DFT results

When Al₅Co₄Zr (P4/mmm, tetragonal) is calculated with DFT (r2SCAN), the DOS near EF (about ±0.2 eV) is 0.379 states/eV per atom. We ran r²SCAN+rVV10 on Se₄Ta₂Te₂Zr (P3m1, trigonal) and found that its crystal density is 7.589 g/cm³, its mean nearest-neighbour distance is 2.674 angstrom, its lattice parameter along the a axis is 3.641 angstrom, its length of lattice vector c is 19.52 angstrom and its mean Ta-site bond distance (CN = 6) is 2.665 angstrom. We ran rVV10 on VPt2S6 (R-3) (spins alternating (10-10) planes) and found that its total magnetic moment per atom is 0.00 μB per atom. When La₂O₂Si (I4/mmm, tetragonal) is calculated with r²SCAN+SOC, the average volume per atom is 22.3 A^3/atom. When Al2Cu (I4/mmm) is calculated with r²SCAN+D3(BJ), the DOS near EF (about ±0.2 eV) is 0.328 states/eV per atom and the mean Fermi velocity ⟨vF⟩ is 11.73 10⁵ m/s. We ran PET-OMAD-S (machine-learned potential) on Pb2SnS3 (Pmmn) (+0.5% biaxial strain in the (001) plane) and found that its average volume per atom is 25.4 A^3/atom. When C₁₀H₈I₂N₂Ni (C2/c, monoclinic) is calculated with r²SCAN+rVV10, the calculated smallest direct gap is 1.436 eV. We ran DFT-PBEsol on As₂Ba₅OSe (P4/mmm, tetragonal) and found that its formation energy per atom is -1.57 eV atom⁻¹. When CuNbO₃ (R3̄, rhombohedral) is calculated with DFT (r2SCAN), the average volume per atom is 11.4 A^3/atom. In experiments on CuNbO3 (C2/m), the volume is 13.54 Å³/atom (diffraction). We ran AM05 on AgLiIn2Te4 (I-4) (remark: doubtful: it includes the strain energy of another functional's geometry) and found that its formation energy per atom is -0.40 eV atom⁻¹. We ran r²SCAN+D3(BJ) on C₁₀H₈Br₂Cl₂P₂Pt (P1̄, triclinic) and found that its crystal density is 2.975 g/cm³, its mean nearest-neighbour distance is 1.369 angstrom, its lattice parameter along the a axis is 3.970 angstrom, its unit cell dimension b is 8.435 angstrom, its length of lattice vector c is 10.34 angstrom and its mean P-site bond distance (CN = 2) is 1.706 angstrom. When Li₂PS₂SbSe₂ (Pm, monoclinic) (keeping the Li₂Se₂AsPS₂ lattice) is calculated with hybrid DFT (HSE06), the calculated energy gap is 0.00 eV. When SNF3 (Pnma) (at 4 GPa) is calculated with HSE06+BSE, the binding energy of the first direct exciton is 2.659 eV, the optical gap (lowest bright exciton) is 3.764 eV and the index of refraction n at a wavelength of 589 nm accounting for electron-hole attraction is 1.648. We ran TASK on ScAgSe2 (R-3m) and found that its calculated smallest direct gap is 2.208 eV. When Al₃As₅B₂ (I4̄m2, tetragonal) is calculated with TASK, the hole eff. mass (directional harmonic avg.) is 0.299 m_0. When orthorhombic potassium niobate is calculated with hybrid DFT (HSE06), the calculated energy gap is 3.58 eV. We ran DD-RSH-CAM on C₂H₈Cl₂N₄Te₂Zn (P1̄, triclinic) and found that its calculated energy gap is 5.10 eV. We ran AM05 on Ag2Sn3GeTe6 (C2/m) (remark: doubtful: it includes the strain energy of another functional's geometry) and found that its formation energy per atom is -0.16 eV atom⁻¹. When Cs2RbSbF6 (Fm-3m) is calculated with PBE0, the calculated energy gap is 5.88 eV. We ran r²SCAN+rVV10 on PbC2O4 (C2/c) (+1.6% biaxial strain in the (010) plane, other dimensions held) (remark: doubtful) and found that its hole eff. mass (directional harmonic avg.) is 1.576 m_0. When AlGa₄NSb₄ (R3m, rhombohedral) is calculated with DFT (LDA) (remark: doubtful: it includes the strain energy of another functional's geometry), the formation energy per atom is -0.03 eV atom⁻¹. We ran DFT-PBEsol on GeNbZr (I4/mmm, tetragonal) and found that its formation energy per atom is -0.77 eV atom⁻¹. When La₄PS₂Ti (P2/m, monoclinic) is calculated with PET-OMat-S (machine-learned potential) (remark: without LO-TO splitting), the highest phonon wavenumber at q = 0 (without LO–TO splitting) is 258 cm⁻¹. We ran DFT (r2SCAN) on ordered In₀.₆₂₅Ga₀.₃₇₅Bi (C2/m, monoclinic) and found that its incompressibility is 50 GPa. We ran rVV10 on Fe₆Ge₆U (P6/mmm, hexagonal) and found that its DOS near EF (about ±0.4 eV) is 1.120 states/eV per atom, its spin polarization around the Fermi energy is -4.97 % and its largest atomic spin magnetic moment is 1.792 μB. We ran hybrid DFT (HSE06) on Al₆AsN₅ (R3, rhombohedral) (under biaxial strain of -1% in the (0001) plane) and found that its average volume per atom is 11.8 A^3/atom. When Br₆Na₂Pd (R3̄, rhombohedral) (keeping the Na₂PdCl₆ lattice) is calculated with rev-vdW-DF2, the stiffness matrix element C33 is 61.71 GPa, the stiffness matrix element C44 is 22.56 GPa and the Poisson's ratio νH in the Hill approximation is 0.378. We ran MS-PBEl on B2 VRu (Pm-3m) (at 8 GPa) and found that its average volume per atom is 13.0 A^3/atom. In experiments on VRu (Pm-3m) at ambient pressure, the volume is 13.37 Å³/atom (diffraction). When CaNbS₃ (Pm3̄m, cubic) (keeping the SrNbS₃ lattice) is calculated with HISS, the DOS near EF (about ±0.2 eV) is 0.226 states/eV per atom. When NpBr₃ (neptunium tribromide) (P6₃/m, hexagonal) is calculated with SevenNet-0+D3(BJ) (machine-learned potential), the formation energy per atom is -1.47 eV atom⁻¹. Experiment gives NpBr3 (P63/m) a formation enthalpy of -725 kJ/mol (hexagonal, 298 K). We ran DFT (r2SCAN) on Al₂CoCuRu (P4mm, tetragonal) and found that its average volume per atom is 12.3 A^3/atom. When Mo₃Sb₂V₃ (R32, rhombohedral) is calculated with SevenNet-l3i5 (machine-learned potential), the lowest Γ-point phonon frequency excluding acoustic modes (imaginary reported as negative) is 103.6 cm⁻¹.